formula	space group	system	experimental value	theory	remark	calculated bandgap energy [eV]
M-YTaO4	C2/c	-	optical gap = 5.0 eV (single crystal, absorption edge from Tauc plots of polarized transmittance)	DD-RSH-CAM	-	6.8
infinite-layer NiLaO2	-	(001) in-plane biaxial strain of -0.8%	-	DFT (PBEsol)	-	0.0
TiMo2Mn intermetallic	F-43m	at the lattice parameters of WMo2Mn	-	MS2	-	0.0
MnAlGe (manganese aluminum germanide)	I4mm	at the lattice parameters of MnAlSi	unstrained MnAlGe (P4/nmm): band gap = 0 eV (metallic, no gap)	HISS	-	2.5
ZrTiN2 (zirconium titanium nitride)	C2/m	-	-	HSE06 hybrid DFT	-	0.0
Ga5As4Sb	Imm2	at the lattice parameters of Al5As4Sb	-	HISS	-	1.3
NaLiSn2Cl6 (sodium lithium tin chloride)	R3	-	-	DFT (PBEsol)	-	3.1
Sc2HfInC (scandium hafnium indium carbide)	P4/mmm	uniaxially strained by +0.5% along [110]	-	HSE06 hybrid DFT	-	0.0
V3TiC4	Cmmm	-	-	optB86b-vdW	-	0.0
inverse perovskite InLa3N	-	-	-	optB88-vdW	-	0.0
K2SnBr4 (potassium tin bromide)	C2/m	-	-	r2SCANh	-	3.2
ScAl2Si (scandium aluminum silicide)	I4/mmm	-	-	r2SCAN meta-GGA	-	0.0
Al2STe2	Imm2	-	-	DFT (PBEsol)	-	2.1
antifluorite Rb2O	-	-	-	PBE0	-	3.3
In2AgPSe2	I-4m2	(001) in-plane biaxial strain of -1%	-	optPBE-vdW	-	0.0
Y2GaSi	Pm	-	-	rSCAN	-	0.0
cubic perovskite MoBaO3	-	uniaxially strained by +1% along [001], zero transverse strain	-	HSE06 hybrid DFT	-	0.0
rhombohedral Ca3SiO5	R3m	+1% uniaxial strain along [0001]	-	HSE06 hybrid DFT	-	4.9
Ca2AgAl7 intermetallic	P-4m2	at the lattice parameters of La2AgAl7	-	WC	-	0.0
Rb2In2PbSn intermetallic	P4mm	-	-	HISS	-	0.0
Au2In intermetallic	Cmcm	-	-	HSE12	-	0.0
marcasite-type FeSe2	Pnnm	+3% biaxial strain in the (010) plane	unstrained FeSe2 (Pnnm): band gap = 0.9 eV	HSE06 hybrid DFT	-	1.6
LiZnP (lithium zinc phosphide)	F-43m	-	band gap = 2.04 eV (direct)	DFT (PBEsol)	-	1.1
Ba2RuCdO6	C2/m	-	-	HSE06 hybrid DFT	doubtful: the cell isn't fully relaxed	1.0
Sr4GeS5	I4	at 1 GPa	-	PBEsol+SOC	-	2.3
AgYSeS	P3m1	-	-	rMS-RPBEl	-	1.9
Mg2BeZnS4 (magnesium beryllium zinc sulfide)	R3m	-	-	HSE06 hybrid DFT	-	4.1
Ag2Ba2SeTeF2	P4mm	-	-	HSE06 hybrid DFT	-	2.2
GaIn4As3Sb2	R3m	at 3 GPa	-	HSE12s	-	0.0
BaCaBi2O4I2	Amm2	+1% biaxial strain in the (001) plane	-	HSEsol	-	3.7
AlAsO4	Cmcm	at the lattice parameters of AlPO4	-	DD-r2SCANH	-	7.4
CdMgSSe	P3m1	-	-	r2SCAN+rVV10	-	1.8